Calculated properties

| Formula | Symmetry | System | Theory | Result | measured |
|---|---|---|---|---|---|
| fcc Cu | - | - | PBEsol | lattice constant a 3.577 Å; density 9.219 g/cm³; mean distance to the nearest neighbour 2.530 Å | a = 3.615 Å (ccp), density 8.96 g/cm³ (cubic, 298 K) |
| Ag₂NiO₂F | P3̄m1, trigonal | - | PBE+U | lattice constant a 3.053 Å; lattice constant c 18.07 Å | - |
| HfZrTi2Si8 | Amm2 | -2% biaxial strain in the (001) plane | r²SCAN | lattice constant a 7.073 Å; lattice constant b 3.526 Å; lattice constant c 14.40 Å; density 5.456 g/cm³; mean distance to the nearest neighbour 2.487 Å; shortest distance from Ti to its first shell of neighbours 2.562 Å | - |
| Cu₃Au₃Sn₂ | P6̄m2, hexagonal | - | PBEsol | lattice constant a 6.019 Å; lattice constant c 4.242 Å; density 12.71 g/cm³; mean distance to the nearest neighbour 2.730 Å; shortest distance from Au to its first shell of neighbours 2.717 Å; longest distance from Au to its first shell of neighbours 3.171 Å | - |
| FeSi-type PtAl | - | - | r²SCAN | lattice constant a 4.878 Å; density 12.71 g/cm³; mean distance to the nearest neighbour 2.604 Å | a = 4.855 Å (B20), density 12.8 g/cm³ (X-ray) |
| Bi₅Sb₃ | R3m, rhombohedral | P = 1.5 GPa | r²SCAN | lattice constant a 8.890 Å; lattice constant c 11.71 Å; density 8.762 g/cm³; mean distance to the nearest neighbour 2.995 Å; shortest distance from Sb to its first shell of neighbours 2.987 Å; longest distance from Sb to its first shell of neighbours 2.993 Å | - |
| Ta₂NbMoCo₈ | P3m1, trigonal | - | PBE | lattice constant a 4.748 Å; lattice constant c 7.701 Å; density 11.29 g/cm³; mean distance to the nearest neighbour 2.477 Å; shortest distance from Nb to its first shell of neighbours 2.758 Å; longest distance from Nb to its first shell of neighbours 2.955 Å | - |
| TaNbW2O8 | Pm | +1% uniaxial strain along [001] | r²SCAN | lattice constant a 4.929 Å; lattice constant b 2.765 Å; lattice constant c 10.04 Å; density 9.341 g/cm³; mean distance to the nearest neighbour 1.983 Å; shortest distance from Nb to its first shell of neighbours 2.015 Å | - |
| GeSi5C6 | P3m1 | - | PBE | lattice constant a 3.121 Å; lattice constant c 15.32 Å; density 3.662 g/cm³; mean distance to the nearest neighbour 1.902 Å; shortest distance from Ge to its first shell of neighbours 1.937 Å; longest distance from Ge to its first shell of neighbours 2.003 Å | - |
| K3NaFeCl6 | R-3m | - | r²SCAN | lattice constant a 12.77 Å; lattice constant c 6.718 Å; density 2.146 g/cm³; mean distance to the nearest neighbour 2.681 Å | K3NaFeCl6 (rinneite, R-3c): density 2.348 g/cm³ (X-ray cell) |
| TaW₃C₂N₂ | Pmm2, orthorhombic | +2% (001) biaxial strain | PBEsol | lattice constant a 2.965 Å; lattice constant b 5.776 Å; lattice constant c 4.972 Å; density 15.30 g/cm³; mean distance to the nearest neighbour 2.194 Å; shortest distance from N to its first shell of neighbours 2.183 Å | - |
| IrNi₂Cu₂Al₅ | Cm, monoclinic | - | PBE | lattice constant a 12.04 Å; lattice constant b 4.034 Å; lattice constant c 6.804 Å; density 6.809 g/cm³; mean distance to the nearest neighbour 2.456 Å; β of the conventional cell 122.4 ° | - |
| Hf5CN4 | R-3m | - | PBE | lattice constant a 3.225 Å; lattice constant c 39.47 Å; density 13.46 g/cm³; mean distance to the nearest neighbour 2.268 Å; shortest distance from Hf to its first shell of neighbours 2.261 Å; longest distance from Hf to its first shell of neighbours 2.320 Å | - |
| AlB3N2As2 | Imm2 | - | r2SCAN+D3(BJ) | lattice constant a 3.069 Å; lattice constant b 15.97 Å; lattice constant c 4.901 Å; density 3.280 g/cm³; mean distance to the nearest neighbour 1.760 Å | - |
| Na₆MnTe₄ | P6₃mc, hexagonal | ISPIN = 1 | PBEsol | lattice constant a 9.917 Å; lattice constant c 7.410 Å; density 3.701 g/cm³; mean distance to the nearest neighbour 2.855 Å | Na6MnTe4 (P63mc): a = 10.14, c = 7.748 Å |
| Nb2WMoO8 | Pmmm | - | PBEsol | lattice constant a 2.786 Å; lattice constant b 6.949 Å; lattice constant c 6.972 Å; density 7.302 g/cm³; mean distance to the nearest neighbour 1.988 Å | - |
| zinc-blende GaSb | F4̄3m, cubic | under uniaxial strain of +1.5% in the [111] direction | LDA | lattice constant a 6.063 Å; density 5.707 g/cm³; mean distance to the nearest neighbour 2.621 Å; shortest distance from Sb to its first shell of neighbours 2.621 Å; longest distance from Sb to its first shell of neighbours 2.639 Å; mean transverse strain -0.281 % | unstrained GaSb (F-43m): density 5.619 g/cm³ (single crystal, 293 K); unstrained GaSb (zincblende, F-43m): a = 6.095 Å |
| SrNi2As2O8 | R-3 | - | PBE+U | lattice constant a 5.001 Å; lattice constant c 22.76 Å | - |
| dolomite-type CaB₂SnO₆ | - | P = 4 GPa | PBE | lattice constant a 4.878 Å; lattice constant c 16.00 Å; density 4.176 g/cm³; mean distance to the nearest neighbour 1.548 Å; shortest distance from Ca to its first shell of neighbours 2.357 Å; longest distance from Ca to its first shell of neighbours 2.357 Å | CaB2SnO6 (nordenskioldine, dolomite type, R-3) at ambient pressure: density 4.2 g/cm³ (measured specific gravity); CaB2SnO6 (nordenskiöldine, R-3) at ambient pressure: a = 4.853 Å |
| Ge3Sn3N8 | Pm | +2% uniaxial strain along [001] | PBE | lattice constant a 8.474 Å; lattice constant b 3.282 Å; lattice constant c 8.710 Å; density 5.439 g/cm³; mean distance to the nearest neighbour 1.917 Å; shortest distance from N to its first shell of neighbours 1.861 Å | - |
| Sc2In2AlN5 | I4mm | +2.4% uniaxial strain along [001] | PBE | lattice constant a 3.186 Å; lattice constant c 23.15 Å; density 5.887 g/cm³; mean distance to the nearest neighbour 2.170 Å; shortest distance from N to its first shell of neighbours 2.057 Å; longest distance from N to its first shell of neighbours 2.713 Å | - |
| bcc Nb | - | - | r²SCAN | lattice constant a 3.302 Å; density 8.574 g/cm³; mean distance to the nearest neighbour 2.859 Å | a = 3.301 Å (cubic), density 8.55 g/cm³ (annealed sheet) |
| HfZr₂Nb₂N₅ | Cm, monoclinic | under uniaxial strain of -1.5% in the [010] direction | PBEsol | lattice constant a 10.56 Å; lattice constant b 3.109 Å; lattice constant c 7.832 Å; density 9.204 g/cm³; mean distance to the nearest neighbour 2.190 Å; shortest distance from Hf to its first shell of neighbours 2.155 Å | - |
| rock-salt LiCl | - | - | r²SCAN | lattice constant a 5.117 Å; density 2.101 g/cm³ | a = 5.14 Å (NaCl structure, 298 K), density 2.068 g/cm³ (rock salt, 295 K, X-ray density) |
| In₂GaAlO₆ | Cm, monoclinic | - | PBEsol | lattice constant a 11.22 Å; lattice constant b 3.104 Å; lattice constant c 6.661 Å; density 6.235 g/cm³; mean distance to the nearest neighbour 1.948 Å; β of the conventional cell 104.2 ° | - |
| HfAuTeSe | R3m | at 8 GPa | PBEsol | lattice constant a 3.525 Å; lattice constant c 22.71 Å; density 11.87 g/cm³; mean distance to the nearest neighbour 2.728 Å; mean distance from the Au site to its 6 nearest neighbours 2.821 Å | - |
| Sr₂ScTaO₆ | P4/mmm, tetragonal | - | r²SCAN | lattice constant a 4.045 Å; lattice constant c 8.174 Å; density 6.173 g/cm³; mean distance to the nearest neighbour 2.136 Å | - |
| HfZr2TiO8 | C222 | +3.6% biaxial strain in the (001) plane | PBEsol | lattice constant a 5.757 Å; lattice constant b 10.76 Å; lattice constant c 5.315 Å; density 5.414 g/cm³; mean distance to the nearest neighbour 2.015 Å; shortest distance from O to its first shell of neighbours 1.964 Å | - |
| Pb2SO5 | C2/m | -3% uniaxial strain along [010] | PBE | lattice constant a 14.12 Å; lattice constant b 5.633 Å; lattice constant c 7.232 Å; density 6.677 g/cm³; mean distance to the nearest neighbour 1.808 Å; shortest distance from Pb to its first shell of neighbours 2.307 Å | Pb2SO5 (C2/m): a = 13.769, b = 5.698, c = 7.079 Å (X-ray diffraction, on the paper's own axes); unstrained Pb2SO5 (C2/m): density 6.92 g/cm³ (298 K) |
| TmFe₉Cu₂ | R3̄m, rhombohedral | - | PBE | lattice constant a 4.819 Å; lattice constant c 23.29 Å | - |
| Cr₂O₃ | R3̄c, rhombohedral | -2% (0001) biaxial strain | PBEsol | lattice constant a 4.757 Å; lattice constant c 14.04 Å; density 5.502 g/cm³; mean distance to the nearest neighbour 1.928 Å; shortest distance from Cr to its first shell of neighbours 1.928 Å; longest distance from Cr to its first shell of neighbours 1.994 Å | unstrained Cr2O3 (R-3c): a = 4.961, c = 13.599 Å; unstrained Cr2O3 (eskolaite, R-3c): density 5.21 g/cm³ (298 K) |
| TaVN2 | P-6 | +0.75% uniaxial strain along [0001] | PBE | lattice constant a 5.086 Å; lattice constant c 5.637 Å; density 10.25 g/cm³; mean distance to the nearest neighbour 2.048 Å; shortest distance from N to its first shell of neighbours 2.021 Å; longest distance from N to its first shell of neighbours 2.132 Å | - |